Simulation summary

- orthorhombic perovskite barium titanate, +3% (001) biaxial strain: DFT-LDA theoretical VBM–CBM gap 2.01 eV [experiment: unstrained BaTiO3 (tetragonal, P4mm): band gap = 3.3 eV]
- ZrTiSn2S8, sheet, +0.75% biaxial strain in its plane: r2SCAN meta-GGA ionization potential 6.94 eV
- NiFe (space group C2/m): DFT (PBE) shortest Fe–X distance (X in the first shell) 2.496 Å, maximum first-shell bond length around iron 2.561 Å
- ordered CsPbBr1.5I1.5 (space group Pmmm): DFT (PBE) ΔEf -1.26 eV per atom
- CrVCN (space group R3m): DFT (PBE) ΔEf -0.45 eV per atom
- ordered Ge0.3125Si0.6875 (space group Pm), -2% (010) biaxial strain: r2SCAN meta-GGA V/N 20.2 Å³ per atom
- Hf2TiCN2 (space group Imm2): r2SCAN meta-GGA density 10.99 g/cc, ⟨dNN⟩ 2.209 Å, a-axis lattice constant 3.161 Å, lattice parameter b 4.489 Å, c-axis length 9.477 Å, mean distance between the titanium site and the 6 closest atoms 2.227 Å
- B2 YZn (space group Pm-3m): DFT-LDA ν_VRH 0.293, isotropic aggregate VP 4.443 km/s, polycrystalline shear wave velocity 2.406 km/s, θD^el 290.2 K [experiment: Debye temperature = 307 K (from the elastic constants, on a single crystal)]
- ordered Mg0.25Cd0.75Se (space group Amm2), uniaxially strained by +3% along [100]: DFT (PBE) mh* (harmonic average over directions) 0.240 m₀, strain energy Es 3.354 meV/atom, stress along the uniaxial loading direction (positive for tension) 1.250 GPa
- SnSSe, 2D sheet, uniaxially strained in-plane by +2.25%, normal to a shortest lattice vector, remaining dimensions unchanged: rev-vdW-DF2 electron effective mass 0.36 m₀
- CdMnS2 (space group P3m1), same cell size and shape as CdMnSe2: PBE+U net magnetization 1.25 μB/atom
- GeSc2Se2Te2 (space group P1): DFT (PBEsol) density 5.396 g/cc, ⟨dNN⟩ 2.702 Å, a-axis lattice constant 6.775 Å, lattice parameter b 6.853 Å, c-axis length 8.035 Å
- Ca3MgO4 (space group P4/mmm): r2SCAN meta-GGA G_VRH 86.65 GPa, Hill-averaged Young's modulus 210.2 GPa, elastic stiffness constant C11 235.2 GPa, elastic stiffness constant C12 65.19 GPa, elastic stiffness constant C13 64.02 GPa
- Hf3Zr4C2N5 (space group I4mm), -0.8% (001) biaxial strain: DFT (PBEsol) perpendicular strain ε⊥ along the (001) normal 0.346 %
- double perovskite BYNO, strained +1.8% in shear between [110] and [001]: DFT (PBE) strain energy Es 1.028 meV/atom, shear stress 1.217 GPa
- ordered Hf0.5Ti0.5O2 (space group P21/m): DFT (PBE) electron effective mass 1.45 m₀
- MnMoGe2 (space group P21), -1% biaxial strain in the (001) plane: DFT (PBE) net magnetization 0.62 μB/atom
- TaVSe5 (space group Pm), same cell size and shape as TaNbSe5: DFT (PBE) electronic DOS in a window of about ±0.2 eV centered on the Fermi energy 0.478 states/eV per atom, spin polarisation of the electronic states near the Fermi level 53.55 %, max. atomic spin moment ms 1.677 μ_B
- AgSe3 (space group P4/mmm): PET-OMat-S (machine-learned potential) (remark: doubtful: it includes the strain energy of another functional's geometry) ΔEf 0.15 eV per atom
- TaLiS2 (space group P63/mmc): DFT (PBEsol) (remark: doubtful: it includes the strain energy of another functional's geometry) ΔEf -1.12 eV per atom
- TiW2NbSi4 (space group Pmm2): BLYP (remark: doubtful: it relaxed to a cell whose proportions differ from the given one's by over 8%) ΔEf -0.01 eV per atom
- ReSTe (space group P-6m2): rev-vdW-DF2 electronic DOS in a window of about ±0.2 eV centered on the Fermi energy 0.853 states/eV per atom
- ordered AlP0.4As0.6 (space group R3m): DFT (PBEsol) theoretical Eg (direct) 2.061 eV
- LiC (space group Immm), -2.25% (100) biaxial strain: PBE0@PBE theoretical VBM–CBM gap 5.45 eV